Computed values

PBE0 gives ZnGeN₂ in #156 (cell parameters taken from ZnSiN₂) a calculated band gap of 1.66 eV. As measured, unstrained ZnGeN2 (Pna21) has a band gap of 3.2 eV. PBE+D3(BJ) gives ReSTe in #187 (pressurized to 4 GPa) a volume of 18.8 Å³ per atom. In the lab, ReSTe (F-43m) at ambient pressure shows a volume of 21.19 Å³/atom (diffraction). DFT (PBEsol) gives TiSi₂O₆ in #21 (pressurized to 3 GPa) (remark: doubtful) a mean distance from the Ti site to its 4 nearest neighbours of 1.790 Å. PBE+D3(BJ) gives SiSSe in #156 a density of 3.985 g/cm³, a mean distance to the nearest neighbour of 2.375 Å, a lattice constant a of 3.376 Å, a lattice constant c of 5.874 Å and a mean distance from the Si site to its 6 nearest neighbours of 2.389 Å. Measurements on SiSSe (phase not stated) find a density of 2.63 g/cm³ (orthorhombic, shock-synthesised).